Relaxed structures from a DFT study of interstitial W in MgAl2O4 (Fd-3m)

They can include metastable forms and reference structures, such as a clean host or a free molecule. Learned potentials proposed many of the starting structures, and made any amorphous part.

A periodic cell (Al52Mg26O104W, charge +3, atomic moments summing to 2.8 μB), relaxed in r2SCAN with forces of up to 0.13 eV/Å left:
183
Lattice="12.1271 4.0424 0 4.0424 0 12.1271 0 -12.1271 4.0424" pbc="T T T"
Mg 9.075 1.023 1.035
O 1.911 -2.134 1.892
O 9.984 -2.134 1.937
O 4.166 0.092 1.921
O 12.235 0.111 1.903
Al 2.009 -4.037 1.989
Al 8.082 -2.042 2.034
Al 6.069 -0.06 1.999
Al 12.129 2.022 2.01
O 3.924 -4.135 2.097
O 7.957 -0.124 2.15
O 10.22 2.14 2.124
O 6.144 -1.911 2.172
Mg 7.043 -5.069 3.04
Mg 3.012 -1.041 3.025
Mg 11.142 -1.02 3.025
O 3.906 -5.923 3.871
O 12.036 -5.939 3.938
O 2.119 -4.138 3.907
O 10.235 -4.14 3.944
O 6.157 0.034 3.942
O 12.021 2.137 3.922
O 6.208 -8.23 3.954
Al 8.164 -8.073 3.964
Al 2.002 -6.047 3.97
Al 10.137 -6.049 4.032
Al 4.019 -4.016 3.966
Al 12.135 -4.037 4.035
O 7.933 -1.897 3.963
Al 10.121 2.024 4.031
O 8.225 -6.145 4.14
Al 6.043 -2.021 4.061
Al 8.155 -0.03 4.059
O 4.163 -10.233 4.161
O 1.923 -7.97 4.167
O 10.018 -7.963 4.154
O 5.934 -3.924 4.17
O 4.132 -2.135 4.193
O 12.271 -2.121 4.183
O 1.94 0.106 4.165
O 10.031 0.088 4.159
O 8.252 1.877 4.176
Mg 1.005 -11.129 5.043
Mg 9.11 -3.014 5.043
Mg 13.112 1.004 5.037
Mg 4.871 0.87 5.199
Mg 4.227 -6.253 5.68
O 8.179 -7.916 5.904
Al 3.981 -10.186 6.032
O 5.943 -10.176 5.965
W 6.141 -8.084 5.991
O 2.083 -6.18 5.961
O 10.03 -6.165 5.955
Al 8.187 -5.992 6.04
O 4.142 -4.08 5.962
O 12.265 -3.908 5.972
O 5.907 -2.124 5.971
O 8.213 0.094 5.963
O 10.027 1.903 5.962
Al 1.984 -8.109 6.054
Al 10.123 -8.094 6.07
Al 6.087 -3.987 6.058
Al 3.985 -2.068 6.109
Al 12.125 -2.01 6.079
Al 10.129 -0.008 6.07
Al 8.154 2.006 6.08
Al 14.104 4.012 6.096
O 2.147 -9.999 6.187
O 4.001 -8.195 6.185
O 12.028 -8.191 6.174
O 6.166 -5.99 6.177
O 7.963 -4.136 6.157
O 2.095 -1.964 6.208
O 10.231 -1.916 6.175
O 12.046 -0.125 6.194
O 3.85 -0.2 6.254
Mg 11.138 -5.045 7.087
Mg 7.081 -1.012 7.082
Mg 2.885 -4.913 7.252
Mg 6.441 -9.921 7.901
O 4.04 -9.998 7.972
O 2.143 -8.215 7.969
O 10.221 -8.191 7.964
O 7.969 -5.934 7.952
O 6.165 -4.137 7.955
O 3.896 -1.963 8.007
O 12.04 -1.911 7.975
O 10.212 -0.119 7.976
Al 2.005 -10.133 8.11
Al 3.978 -8.083 8.149
Al 12.128 -8.091 8.08
O 5.942 -7.975 8.129
O 4.155 -6.17 8.087
Al 6.096 -5.986 8.145
Al 8.103 -4.02 8.092
Al 10.111 -2.026 8.086
Al 4.013 -0.026 8.128
Al 12.085 0.017 8.12
Al 14.101 2.041 8.134
O 12.255 -6.176 8.193
O 9.997 -3.934 8.183
O 8.196 -2.135 8.186
O 5.938 0.111 8.171
O 12.198 1.927 8.221
O 13.952 0.17 8.293
Mg 9.085 -7.088 9.071
Mg 5.057 -3.023 9.127
Mg 13.119 -3.044 9.111
Mg 9.083 1.011 9.069
O 6.162 -9.993 10.045
O 4.154 -7.954 9.986
O 12.237 -7.974 9.99
O 5.938 -6.172 9.98
O 14.064 -6.181 9.996
O 8.186 -3.936 9.983
O 9.994 -2.143 9.989
O 4.158 0.115 10.001
O 12.192 0.123 10.031
O 14.008 1.934 10.038
Al 6.07 -8.062 10.144
Al 12.117 -6.065 10.109
Al 4.012 -6.039 10.135
Al 10.104 -4.054 10.101
Al 8.088 -2.021 10.098
Al 6.07 0.006 10.105
Al 12.111 2.029 10.105
O 7.957 -8.2 10.201
O 10.206 -5.962 10.198
O 3.912 -4.159 10.205
O 12.016 -4.164 10.217
O 6.181 -1.898 10.21
O 14.249 -1.911 10.208
O 7.983 -0.104 10.208
Al 14.103 0.025 10.165
O 10.19 2.144 10.198
Mg 3.015 -9.083 11.142
Mg 11.119 -9.081 11.12
Mg 7.08 -5.041 11.124
Mg 11.108 -1.039 11.117
Mg 15.17 3.033 11.122
O 7.942 -10.009 11.982
O 6.152 -8.223 11.99
O 14.227 -8.207 12.049
O 3.921 -5.957 12.014
O 12.01 -5.958 12.011
O 10.209 -4.16 12.009
O 7.982 -1.91 12.007
O 6.183 -0.105 12.017
O 14.241 -0.115 12.038
Al 10.115 1.961 12.036
O 12.011 2.13 12.008
Al 6.053 -10.122 12.135
Al 8.086 -8.084 12.12
Al 10.097 -6.069 12.109
Al 12.116 -4.052 12.135
Al 4.03 -4.036 12.133
Al 6.06 -2.022 12.117
Al 14.131 -2.021 12.148
Al 8.076 -0.023 12.107
O 4.159 -10.223 12.214
O 9.98 -7.98 12.226
O 8.178 -6.184 12.223
O 5.94 -3.931 12.214
O 14.029 -3.925 12.249
O 4.152 -2.132 12.228
O 12.219 -2.138 12.258
O 10.002 0.102 12.252
Mg 5.045 -7.082 13.122
Mg 13.13 -7.05 13.144
Mg 9.1 -3.035 13.117
O 5.963 -10.212 14.033
O 8.184 -7.981 14.021
O 9.985 -6.177 14.023
Al 4.055 -10.096 14.148
Al 10.085 -8.065 14.134
Al 8.082 -6.066 14.126
O 12.222 -3.938 14.058
O 12 -8.178 14.248
O 6.159 -5.952 14.223
Al 14.144 -4.041 14.156
O 3.94 -8.185 14.26
O 14.276 -5.948 14.259
Mg 7.09 -9.086 15.166

A periodic cell (Al52Mg26O104W, charge +5, atomic moments summing to 1 μB), relaxed in r2SCAN:
183
Lattice="12.1271 4.0424 0 4.0424 0 12.1271 0 -12.1271 4.0424" pbc="T T T"
Al 6.072 2.023 0.003
Mg 9.092 1.043 1.022
O 10.031 -2.172 1.894
O 1.92 -2.109 1.904
O 4.136 0.113 1.918
O 12.245 0.122 1.906
Al 2.024 -4.038 2.021
Al 6.086 -0.008 2.032
Al 12.149 2.008 1.998
Al 8.101 -2.008 2.056
O 6.199 -1.917 2.149
O 8.004 -0.112 2.142
O 10.256 2.169 2.119
O 3.924 -4.155 2.15
Mg 3.041 -1.026 3.048
Mg 11.112 -0.993 3.001
Mg 7.053 -5.043 3.055
O 6.15 -8.197 3.944
O 3.914 -5.967 3.946
O 2.111 -4.158 3.936
O 10.251 -4.162 3.934
Al 12.125 -4.025 3.937
O 6.189 -0.11 3.936
O 12.044 2.143 3.9
Al 8.054 -8.084 4.046
Al 10.03 -6.081 4.017
Al 2.033 -6.04 4.012
O 8 -1.915 3.95
Al 8.097 -0.001 4.049
Al 10.107 2.025 4.031
O 9.978 -7.975 4.144
O 8.166 -6.17 4.15
O 12.044 -5.952 4.088
Al 4.034 -4.04 4.056
O 12.212 -2.158 4.142
Al 6.07 -2.023 4.059
O 10.025 0.123 4.149
O 4.135 -10.224 4.171
O 1.873 -7.987 4.153
O 5.941 -3.932 4.166
O 4.148 -2.127 4.167
O 1.883 0.145 4.162
O 8.214 1.915 4.152
Mg 1.226 -11.265 4.903
Mg 5.08 1.011 5.042
Mg 13.16 1.034 5.047
Mg 5.061 -7.061 5.055
Mg 9.106 -3.053 5.07
O 1.87 -6.187 5.946
O 9.943 -6.188 5.931
O 10.021 1.933 5.94
O 5.944 -10.215 5.971
Al 4.076 -10.131 6.046
Al 10.036 -8.103 6.048
Al 2.087 -8.044 5.977
O 8.168 -7.978 5.96
O 4.126 -3.937 5.963
O 5.941 -2.137 5.964
Al 12.116 -1.891 5.961
O 8.219 0.126 5.964
Al 10.107 0.055 6.038
Al 8.071 -6.061 6.07
Al 6.029 -4.047 6.059
O 12.2 -3.953 6.075
Al 4.041 -2.021 6.062
Al 2.046 -0.013 6.088
O 2.002 -9.958 6.192
O 3.893 -8.188 6.215
O 12.043 -8.011 6.184
O 6.164 -5.961 6.194
Mg 11.772 -5.936 6.198
O 7.964 -4.151 6.194
O 2.121 -1.878 6.174
O 10.226 -1.881 6.183
O 3.927 -0.067 6.173
O 12.035 -0.079 6.195
Mg 7.08 -1.019 7.042
Mg 7.085 -9.11 7.083
Mg 3.009 -5.057 7.091
O 12.008 -2.024 7.924
O 3.891 -9.953 7.972
O 1.862 -8.165 8.017
O 10.243 -8.18 7.972
O 7.963 -5.94 7.993
O 6.129 -4.163 7.985
O 3.922 -1.894 7.968
O 10.258 -0.068 7.979
Al 2.072 -10.167 8.089
Al 12.116 -8.161 8.098
Al 4.153 -8.075 8.08
Al 6.056 -6.064 8.087
Al 7.975 -4.064 8.061
W 11.97 -3.958 8.062
Al 10.003 -1.853 8.066
Al 4.084 -0.034 8.11
Al 12.155 0.104 8.101
Al 14.151 2.05 8.095
O 5.964 -7.994 8.23
O 4.134 -6.205 8.197
O 12.203 -6.013 8.17
O 10.14 -3.99 8.154
O 8.217 -2.183 8.16
O 6 0.081 8.201
O 14.025 0.13 8.187
O 12.243 1.962 8.196
Mg 9.114 -7.052 9.084
Mg 5.032 -3.009 9.086
Mg 9.11 1.053 9.102
O 8.207 -3.966 9.948
O 10.021 -2.18 9.941
O 3.959 -7.989 9.975
O 12.24 -7.936 9.975
O 5.919 -6.205 10.006
O 14.015 -6.05 9.982
Mg 14.004 -3.659 9.971
O 4.197 0.075 10.046
O 12.225 0.124 9.979
O 14.03 1.927 9.991
Al 8.098 -10.088 10.1
Al 6.108 -8.089 10.132
Al 4.059 -5.983 10.121
O 12.059 -4.143 10.062
Al 8.086 -2.033 10.101
Al 6.125 -0.046 10.075
Al 14.138 0.027 10.107
Al 12.123 2.047 10.123
O 6.165 -9.98 10.221
O 7.994 -8.175 10.216
Al 12.103 -6.126 10.195
O 10.238 -5.907 10.232
O 3.938 -4.116 10.221
Al 10 -4.041 10.245
O 6.219 -1.957 10.184
O 14.273 -1.84 10.247
O 8.047 -0.152 10.177
O 10.214 2.148 10.227
Mg 11.109 -9.078 11.124
Mg 7.051 -5.066 11.111
Mg 11.142 -1.025 11.106
Mg 15.148 3.016 11.128
Mg 3.177 -9.293 11.254
O 6.295 -0.206 11.943
O 7.996 -9.98 12.011
O 6.165 -8.203 12.013
O 14.27 -8.141 12.014
O 3.939 -5.932 12.024
O 12.039 -5.907 12.025
O 10.262 -4.123 12.04
O 8.039 -1.967 11.989
O 14.265 -0.065 12.037
O 12.01 2.141 12.027
Al 8.098 -8.069 12.126
Al 4.051 -4.014 12.129
O 14.038 -3.949 12.08
Al 6.11 -2.069 12.105
Al 8.156 -0.043 12.102
Al 6.123 -10.13 12.153
O 10.012 -7.948 12.237
O 8.204 -6.147 12.23
Al 10.095 -6.073 12.172
O 5.963 -3.937 12.238
O 4.185 -2.099 12.244
Al 14.165 -1.933 12.16
O 10.02 0.103 12.248
O 4.249 -10.295 12.323
Al 12.126 -4.027 12.252
O 12.252 -2.152 12.253
Mg 5.067 -7.06 13.122
Mg 13.135 -7.081 13.176
Mg 9.099 -3.031 13.197
O 8.197 -7.955 14.025
O 9.996 -6.153 14.044
O 5.998 -10.253 14.09
O 12.29 -3.956 14.07
Al 4.097 -10.169 14.185
O 3.958 -8.241 14.23
Al 10.102 -8.076 14.163
Al 8.081 -6.054 14.153
Al 14.177 -4.056 14.16
O 12.003 -8.177 14.273
O 6.165 -5.956 14.263
O 14.308 -5.965 14.267
Mg 7.109 -9.081 15.146

A periodic cell (Al24Mg12O48W, charge +2, atomic moments summing to 1.8 μB), relaxed in r2SCAN with forces of up to 0.28 eV/Å left:
85
Lattice="-8.0847 -4.0424 4.0424 -4.0424 4.0424 8.0847 -4.0424 8.0847 -4.0424" pbc="T T T"
Al -4.038 6.133 -2.145
O -5.948 6.198 -1.94
O -10.004 3.917 -0.15
W -4.187 3.926 -0.229
O -4.184 6.15 -0.165
Al -8.151 4.096 -0.051
O -5.957 8.001 -0.144
Al -1.973 1.968 -0.016
Al -6.139 6.138 -0.044
O -3.908 1.863 0.126
O -6.261 4.197 0.09
O -8.016 5.985 0.067
Mg -11.102 5.054 0.985
Mg -7.09 9.123 0.968
Mg -7.215 0.924 1.148
O -10.181 1.918 1.845
O -3.933 0.115 1.904
O -2.132 1.917 1.893
O -8.014 4.184 1.861
O -6.201 5.979 1.859
Al -2.018 0.008 1.999
O -5.972 2.169 2.016
O -4.171 3.96 2.008
Al -6.148 4.104 2.039
Al -8.117 6.102 1.979
Al -4.019 1.982 2.053
O -12.229 3.942 2.096
O -10.015 6.206 2.083
O -8.209 8.004 2.07
O -8.255 -0.155 2.179
Mg -5.078 -0.985 3.006
Mg -9.104 3.06 2.974
Mg -5.064 7.083 2.967
O -8.196 -1.911 3.936
O -10.057 -0.132 3.919
O -4.18 2.176 3.89
O -5.967 3.965 3.889
O -8.207 6.197 3.872
O -10.005 8.004 3.874
Al -6.093 2.052 4.02
Al -12.136 4.075 3.987
Al -4.055 4.079 4.029
Al -10.115 6.095 3.988
Al -8.101 8.098 3.97
Al -8.091 0.001 4.051
O -6.197 0.153 4.103
O -8.013 1.931 4.119
O -10.231 4.131 4.096
O -12.037 5.961 4.077
O -6.149 8.209 4.087
O -7.961 10.015 4.077
Mg -7.112 5.104 5.033
Mg -11.092 9.082 5.052
Mg -10.922 1.24 5.161
O -10.268 5.936 5.841
O -7.928 8.262 5.844
O -8.005 0.158 5.924
O -6.184 1.942 5.915
O -12.025 4.132 5.882
O -3.936 4.164 5.922
Al -12.167 6.065 5.949
Al -6.072 0.027 6.028
Al -10.096 4.078 5.982
Al -6.043 8.077 5.961
Al -8.049 2.07 6.07
O -14.03 6.174 6.134
O -12.267 7.982 6.129
O -8.178 3.967 6.17
O -5.96 6.168 6.161
O -9.929 2.254 6.264
Mg -9.102 -0.986 7.039
Mg -5.056 3.042 7.032
Mg -9.945 6.258 7.653
O -12.109 6.179 7.92
O -8.195 2.164 8.004
O -9.998 4.125 7.971
Al -14.146 6.063 8.024
O -10.24 0.14 8.144
Al -10.098 2.061 8.109
Al -8.047 4.017 8.077
O -12.018 1.947 8.159
O -6.157 4.142 8.183
O -10.241 1.942 9.974
Al -10.115 0.008 10.061
Al -12.149 2.002 10.099

A periodic cell (Al24Mg12O48W, charge -2), relaxed in r2SCAN with forces of up to 0.19 eV/Å left:
85
Lattice="-8.0847 -4.0424 4.0424 -4.0424 4.0424 8.0847 -4.0424 8.0847 -4.0424" pbc="T T T"
O -5.909 6.116 -1.952
Al -6.076 8.053 -2.017
Al -3.881 6.22 -1.899
O -9.988 3.967 -0.071
O -4.103 6.263 -0.104
O -6.027 7.936 -0.135
Al -2.061 1.988 0.022
Al -8.074 3.965 -0.043
O -6.177 4.01 -0.017
O -7.9 5.872 0.04
Al -6.007 5.985 -0.049
O -3.971 1.893 0.125
Mg -7.17 1.016 1.038
Mg -11.123 5.038 1.023
Mg -7.245 8.981 1.191
O -5.846 5.634 1.723
O -7.899 3.994 1.798
O -3.964 0.039 1.927
O -2.134 1.859 1.922
Al -5.956 3.882 1.891
O -9.818 6.154 1.943
O -10.111 1.991 2.015
Al -7.961 5.81 1.961
Al -10.073 0.072 2.146
Al -4.024 1.935 2.059
O -5.931 2.023 2.128
O -4.024 3.782 2.099
Al -10.239 7.904 2.129
O -8.19 -0.133 2.214
O -12.255 4.042 2.216
O -7.238 7.405 2.262
O -8.969 9.124 2.446
Mg -5.178 6.986 2.911
Mg -5.104 -1.017 3.136
Mg -9.082 3.247 3.133
O -5.848 3.905 3.751
O -7.877 5.56 3.856
O -8.218 -1.918 3.97
O -10.004 -0.136 3.998
O -4.147 2.066 3.96
Al -4.035 4.005 3.997
Al -7.54 7.26 3.99
Al -8.114 0.025 4.08
O -8.088 1.906 4.104
Al -6.094 2.065 4.059
Al -12.204 4.125 4.082
O -10.319 4.283 4.207
O -12.16 5.996 4.236
O -6.201 0.17 4.257
Al -10.218 6.369 4.344
O -6.005 8.149 4.35
W -9.225 8.757 4.358
O -7.886 10.4 4.363
Mg -11.189 1.003 5.038
Mg -6.893 4.609 5.228
Mg -11.501 9.139 5.165
O -6.502 2.645 5.754
O -3.982 4.178 5.943
O -8.026 0.169 5.967
Al -8.207 2.131 6.04
O -12.161 4.134 5.964
Al -10.264 4.06 6.107
O -10.429 5.874 6.149
Al -12.289 6.016 6.123
O -10.108 2.143 6.17
O -8.441 4.049 6.248
O -6.003 6.146 6.203
O -12.406 7.904 6.216
O -7.897 8.361 6.168
O -14.176 6.145 6.259
Mg -9.1 7.029 6.91
Mg -5.08 3.011 7.009
Mg -9.162 -0.992 7.089
O -8.335 2.187 7.956
O -10.136 3.907 8.048
O -12.332 6.131 7.998
Al -10.209 2.047 8.101
Al -8.197 4.063 8.1
O -10.25 0.126 8.227
O -12.078 1.904 8.191
O -6.221 4.13 8.2
Al -14.18 6.09 8.171
O -10.253 1.911 10.039
Al -12.174 2.025 10.116
Al -10.207 -0.025 10.168

A periodic cell (Al24Mg12O48W, charge +6), relaxed in r2SCAN with forces of up to 0.17 eV/Å left:
85
Lattice="-8.0847 -4.0424 4.0424 -4.0424 4.0424 8.0847 -4.0424 8.0847 -4.0424" pbc="T T T"
Al -3.973 6.044 -2.059
Al -5.986 8.054 -2.077
O -5.842 6.181 -1.909
O -9.875 3.921 -0.174
Al -2.028 1.972 -0.066
O -7.947 5.979 -0.059
O -4.06 6.131 -0.125
O -5.894 7.983 -0.119
Al -8.012 4.007 0.014
Al -5.927 6.037 -0.018
O -3.971 1.858 0.076
O -6.147 4.159 0.102
Mg -11.089 4.967 0.905
Mg -7.032 0.985 0.969
Mg -7.042 9.087 0.998
O -2.232 1.774 1.807
Al -7.945 6.092 1.825
O -3.932 -0.088 1.884
O -10.152 1.884 1.865
O -7.954 4.221 1.888
O -6.122 5.975 1.858
Al -4.08 1.969 1.984
Al -6.017 4.027 2.004
O -8.13 -0.152 2.086
O -5.965 2.09 2.135
O -4.112 3.884 2.128
O -9.946 6.129 2.107
O -8.197 7.934 2.149
O -12.161 3.964 2.152
Mg -8.971 2.926 2.931
Mg -4.968 7.039 3.009
Mg -5.265 -0.863 3.094
O -8.156 -1.928 3.927
O -9.958 -0.163 3.93
Al -8.106 -0.031 3.939
O -4.145 2.081 3.908
O -5.961 3.911 3.898
Al -6.072 2.033 4.032
Al -12.159 3.908 4.012
Al -4.083 3.99 4.013
W -9.933 5.973 4.016
O -8.108 6.171 3.975
O -10.039 7.96 3.953
Al -7.932 8.207 4.022
O -10.168 4.123 4.067
O -11.937 6.18 4.108
Al -11.894 8.246 4.143
O -6.086 8.193 4.09
O -7.891 10.03 4.11
O -6.269 0.123 4.248
O -8.001 1.844 4.188
Mg -11.069 0.952 5.046
Mg -6.957 4.956 5.135
O -6.163 1.937 5.947
O -3.864 4.111 5.893
O -11.92 4.173 5.864
O -10.133 5.93 5.92
O -7.913 8.175 5.878
Al -6.007 0.105 6.028
Al -8.057 2.025 6.031
O -12.097 8.004 5.979
Mg -11.738 9.981 5.953
Al -12.133 6.028 6.095
O -13.96 6.161 6.134
O -5.901 6.157 6.144
Al -14.15 8.035 6.055
O -9.95 2.07 6.188
Al -10.079 3.912 6.164
O -8.206 3.888 6.166
O -7.904 0.083 6.283
Mg -9.291 -1.19 6.83
Mg -5.015 3.025 7.058
Mg -9.017 7.149 7.086
O -12.141 6.187 7.917
O -8.109 1.978 8.039
O -9.953 3.854 7.988
Al -10.107 1.979 8.078
Al -8.046 4.049 8.06
O -6.167 4.113 8.137
Al -14.07 6.059 8.067
O -9.906 0.061 8.183
O -11.943 1.828 8.166
O -10.088 1.859 9.983
Al -12.096 1.982 10.079
Al -14.092 4.012 10.062

A periodic cell (Al52Mg26O104W, charge +6), relaxed in r2SCAN:
183
Lattice="12.1271 4.0424 0 4.0424 0 12.1271 0 -12.1271 4.0424" pbc="T T T"
Al 6.05 1.997 0.043
Mg 9.088 1.039 1
O 2.026 -2.129 1.919
O 10.004 -2.121 1.897
O 4.137 -0.043 1.934
O 12.282 0.115 1.866
O 4.018 -4.093 1.955
Al 1.986 -4.042 2.038
Mg 4.395 -2.113 1.951
Al 8.101 -1.984 2.035
Al 12.118 2.036 2.031
O 8.006 -0.079 2.142
Al 6.131 0.033 2.056
O 10.235 2.132 2.115
O 6.234 -1.877 2.169
Mg 11.113 -0.994 3.018
Mg 7.113 -4.959 3.091
Mg 2.81 -0.842 3.187
O 3.96 -5.914 3.894
O 12.017 -5.949 3.926
O 10.211 -4.153 3.921
O 2.18 -4.137 3.89
O 8.01 -1.903 3.941
O 12.04 2.145 3.936
O 6.117 -8.2 3.967
Al 10.107 -6.059 4.035
Al 12.125 -4.036 4.028
O 4.127 -2.11 4.013
O 6.2 -0.093 3.956
Al 8.112 0.012 4.05
Al 10.104 2.012 4.03
Al 8.074 -8.087 4.059
O 1.926 -7.951 4.128
O 9.979 -7.981 4.128
O 8.17 -6.188 4.126
Al 1.993 -6.061 4.056
Al 4.051 -4.036 4.117
O 12.242 -2.108 4.13
Al 6.143 -1.986 4.087
O 4.128 -10.226 4.18
O 5.922 -3.902 4.157
O 10.013 0.121 4.151
O 8.199 1.926 4.156
Mg 1.004 -11.109 5.026
Mg 9.126 -3.022 5.034
Mg 5.047 1.012 5.049
Mg 5.013 -7.066 5.091
Mg 13.138 0.982 5.052
O 1.913 -6.157 5.932
O 9.97 -6.178 5.936
O 12.237 -3.919 5.926
O 5.919 -2.118 5.945
O 9.976 1.911 5.947
O 5.91 -10.24 5.974
Al 2.005 -8.08 6.048
Al 10.099 -8.085 6.038
O 8.178 -7.978 5.951
Al 8.065 -6.077 6.027
O 4.122 -3.893 5.954
O 8.201 0.097 5.955
Al 8.075 1.983 6.044
Al 4.017 -10.094 6.08
O 7.956 -4.147 6.117
Al 6.037 -4.028 6.064
Al 4.015 -1.986 6.071
Al 12.126 -2.018 6.057
Al 10.108 -0.009 6.056
O 2.119 -10.021 6.171
O 3.901 -8.207 6.167
O 12.039 -8.199 6.166
O 6.152 -5.932 6.156
O 2.099 -1.884 6.153
O 10.212 -1.925 6.182
O 3.904 -0.1 6.159
O 12.013 -0.112 6.186
Mg 11.085 -5.025 7.005
Mg 11.18 2.926 6.994
Mg 7.064 -9.123 7.056
Mg 2.998 -5.037 7.076
Mg 7.075 -1.023 7.064
Al 8.062 -4.054 7.943
O 3.897 -10.027 7.966
O 2.096 -8.194 7.962
O 10.21 -8.197 7.957
Al 6.006 -6.103 8.021
O 7.945 -5.931 7.977
O 6.18 -4.154 7.997
O 3.907 -1.903 7.965
O 12 -1.936 7.984
O 10.199 -0.126 7.973
Al 2.006 -10.06 8.069
Al 4.008 -8.099 8.063
Al 12.069 -8.058 8.08
O 5.925 -8.017 8.15
Al 10.108 -2.004 8.055
Al 4.036 -0.015 8.095
Al 12.117 -0.014 8.094
Al 14.134 2.014 8.087
O 4.107 -6.189 8.152
O 12.179 -6.115 8.172
O 9.936 -3.971 8.218
O 8.17 -2.197 8.221
O 5.955 0.071 8.207
O 14.024 0.118 8.205
O 12.219 1.91 8.214
O 1.79 -11.916 8.294
Mg 9.014 -7.146 9.006
Mg 5.035 -2.999 9.076
Mg 13.142 -3.023 9.098
Mg 9.085 0.964 9.094
O 5.851 -6.291 9.889
O 4.103 -8.01 9.966
O 12.164 -7.88 10.05
O 14.011 -6.118 10.027
Al 12.207 -6.027 9.973
Al 10.129 -3.954 10.03
O 9.99 -2.128 9.99
O 4.158 0.09 10.014
O 12.216 0.11 10.002
O 14.02 1.927 10.006
Al 5.995 -8.15 10.054
Al 3.981 -6.094 10.058
Al 8.087 -1.983 10.068
Al 6.055 -0.005 10.109
Al 14.127 0.012 10.096
Al 12.113 1.996 10.111
O 6.17 -10.011 10.224
Al 14.124 -8.052 10.154
O 10.165 -5.974 10.228
O 3.963 -4.151 10.221
O 6.214 -1.943 10.245
O 14.243 -1.899 10.224
O 10.157 2.115 10.227
O 7.953 -8.169 10.262
O 11.963 -4.178 10.287
O 8.242 -3.934 10.334
O 7.994 -0.148 10.258
Mg 6.806 -5.157 10.871
Mg 3.05 -9.101 11.145
Mg 11.091 -0.982 11.134
Mg 15.169 3.01 11.135
O 7.953 -10.045 12.025
O 6.131 -8.193 12.017
O 14.241 -8.194 12.021
O 3.961 -5.922 12
O 6.215 -0.14 12.034
O 14.248 -0.088 12.011
O 11.979 2.144 12.014
Al 6.021 -10.164 12.123
Al 7.94 -8.246 12.11
W 10.199 -6.141 12.131
O 12.027 -5.943 12.12
O 10.123 -4.153 12.072
Al 3.964 -4.039 12.104
Al 6.041 -1.986 12.119
O 8.055 -2.038 12.115
Al 14.167 -1.986 12.132
Al 8.098 0.048 12.133
O 4.148 -10.244 12.249
O 9.941 -7.982 12.155
O 8.203 -5.892 12.213
O 6.248 -3.918 12.243
Al 12.215 -3.888 12.157
O 14.049 -3.909 12.224
Al 8.281 -3.845 12.247
O 4.208 -2.169 12.239
O 12.24 -2.083 12.23
O 9.978 0.113 12.265
Mg 5.014 -7.071 13.147
Mg 13.233 -7.171 13.262
O 5.97 -10.235 14.036
O 8.203 -7.926 13.955
O 9.996 -6.162 14.038
O 12.235 -3.922 14.005
Al 4.048 -10.111 14.16
O 11.922 -8.187 14.237
Al 8.012 -6.067 14.205
O 6.192 -5.928 14.227
Al 14.17 -4.031 14.157
O 3.935 -8.198 14.254
Al 10.065 -8.195 14.286
O 14.263 -5.938 14.257
Mg 7.058 -9.106 15.164

A periodic cell (Al24Mg12O48W, charge -3, atomic moments summing to 0.8 μB), relaxed in r2SCAN with forces of up to 0.42 eV/Å left:
85
Lattice="-8.0847 -4.0424 4.0424 -4.0424 4.0424 8.0847 -4.0424 8.0847 -4.0424" pbc="T T T"
Al -4.175 5.938 -1.965
O -4.321 7.751 -1.983
Al -6.124 8.013 -1.991
Al -2.118 4.004 -1.91
O -6.103 6.04 -1.818
Al -8.771 4.505 -0.208
O -4.172 6.177 -0.079
O -5.964 7.987 -0.109
O -3.897 1.903 0.148
Al -2.008 2.013 0.083
Al -6.041 6.078 0.096
O -7.903 6.097 0.259
O -10.355 3.884 0.372
O -5.867 4.259 0.39
W -7.409 2.77 0.578
Mg -7.007 9.093 1.082
Mg -6.773 0.42 1.307
Mg -11.33 5.174 1.4
O -3.944 0.102 1.912
O -2.116 1.897 1.982
O -9.792 6.222 2.024
O -6.033 6.177 2.043
Al -10.026 8.102 2.03
O -10.367 1.802 2.08
Al -4 2.03 2.072
Al -7.942 6.151 2.112
O -5.878 2.062 2.228
O -4.077 3.946 2.242
O -7.702 4.292 2.218
Al -5.884 4.312 2.218
O -8.136 8.049 2.205
O -8.345 -0.082 2.296
Mg -8.992 2.958 2.868
Mg -5.023 -1.07 3.031
O -11.782 5.673 3.37
Al -12.075 3.989 3.91
Al -10.069 6.009 3.902
O -10.004 7.953 3.906
O -8.193 -1.899 4.019
O -4.071 2.152 4.008
O -10.087 4.041 4.037
O -5.844 3.95 4.049
O -8.175 6.203 3.963
O -10.046 -0.149 4.056
Al -8.106 0.01 4.121
Al -6.01 2.025 4.092
Al -4.005 4.116 4.104
Al -8.144 8.067 4.126
O -6.13 0.119 4.17
O -7.927 1.915 4.188
O -8.083 9.915 4.247
O -6.32 8.148 4.307
Mg -7.043 5.095 5.039
Mg -11.151 1.028 5.077
O -12.386 7.329 5.067
Mg -11.262 8.925 5.104
O -11.975 4.247 5.726
O -10.125 5.896 5.754
Al -13.966 7.958 5.839
Al -10.016 4.043 5.897
O -7.93 0.13 5.985
O -6.095 1.935 5.986
O -3.808 4.238 5.973
Al -8.027 2.028 6.073
O -9.97 2.153 6.119
O -8.088 3.912 6.122
O -8.096 8.104 6.066
Al -11.986 6.077 6.285
O -5.956 6.134 6.258
O -14.1 6.159 6.401
Mg -4.927 3.085 7.13
Mg -8.992 -0.987 7.219
Mg -13.019 3.407 7.192
Mg -9.235 6.978 7.161
O -9.877 3.982 7.774
Al -10.13 2.127 8.012
O -8.175 2.13 7.968
Al -8.037 4.044 8.037
O -12.211 5.168 8.009
O -10.277 0.267 8.106
O -12.091 1.991 8.163
O -6.167 4.133 8.215
Al -14.248 6.095 8.291
O -10.393 2.558 9.799
Al -12.131 2.076 10.155
